monoclinic Na₂B₈O₁₃ (P2₁/c, no. 14) by RPBE (remark: it relaxed far from the starting structure) => calculated direct band gap 5.50 eV
SrMn2As2 (P-3m1) by MS2 => Mn spin magnetic moment ms 3.90 μ_B; vs observed: ordered moment 3.6 μB (trigonal CaAl2Si2-type, for Mn, neutron diffraction)
cubic EuTiO₃ by DFT-PBE => length of lattice vector a 3.926 angstrom; vs observed: a = 3.905 Å (cubic perovskite)
CrB-type YSi (Cmcm, no. 63) by optB86b-vdW => length of lattice vector a 4.260 angstrom, unit-cell edge length b 10.512 angstrom, lattice parameter c 3.826 angstrom; vs observed: a = 4.25, c = 3.83 Å (on the paper's own axes)
cubic Tb₃Fe₅O₁₂ (Ia3̄d, no. 230) by revPBE+D3 (remark: 4f moments left out) => Fe spin magnetic moment ms 3.56 μ_B
Cs2AgSbCl6 double perovskite (Fm-3m) by MS2 => length of lattice vector a 10.718 angstrom; vs observed: a = 10.713 Å (powder X-ray diffraction)
tetragonal SrMoO₄ by MS2 (remark: without LO-TO splitting) => highest optical phonon frequency at Γ 896 cm^-1; vs observed: highest zone-centre phonon 886 cm⁻¹ (powder, FT-Raman)
Ca12Al14O33 (I-4) by BLYP => volume per atom 15.2 Å³/atom
tetragonal YNi₂B₂C (I4/mmm, no. 139) by hybrid DFT (HSE06) => isotropic shear modulus 75.6 GPa, isotropic Young's modulus 201 GPa, orientation-averaged Poisson's ratio 0.327, elastic modulus C11 297 GPa, elastic modulus C12 135 GPa, elastic modulus C13 156 GPa; vs observed: C11 279.4 GPa (77 K, ultrasonic phase method), C12 157 GPa (300 K, ultrasound), C13 125 GPa (single crystal, 300 K, resonant ultrasound spectroscopy)
LiCuVO4 (Imma) by DFT-PBE => calculated direct band gap 0.79 eV; vs observed: optical gap 2.15 eV (single crystal, along b, ellipsometry on cooling)
orthorhombic perovskite NaMgF₃ by rVV10 => isotropic shear modulus 42.7 GPa, isotropic Young's modulus 108 GPa, orientation-averaged Poisson's ratio 0.258, elastic modulus C11 139 GPa, elastic modulus C12 43.6 GPa, elastic modulus C13 53.2 GPa; vs observed: shear modulus 46.7 GPa (perovskite, 298 K, Voigt-Reuss-Hill average)
triclinic TlInP₂Se₆ (P1̄, no. 2) by PBE0 (remark: it relaxed far from the starting structure) => formation energy from the elements -0.37 eV per atom
triclinic K₂Mn(SO₄)₂·2H₂O (P1̄, no. 2), at the r2SCAN+U geometry by r2SCAN+U with independent particles and HSE06's gap, where absorption reaches 1 per μm (remark: by direct transitions alone, 0.83 eV above the indirect gap) => calculated optical gap 6.73 eV
cubic elpasolite Cs₂KMnF₆ by revPBE+D3 => calculated direct band gap 0.49 eV
Ba2In2Se5 (Pbca) by DFT (r2SCAN) => volume per atom 31.6 Å³/atom; vs observed: volume 30.57 Å³/atom (diffraction)
Hf3Si2 (P4/mbm) by OFR2 => volume per atom 17.7 Å³/atom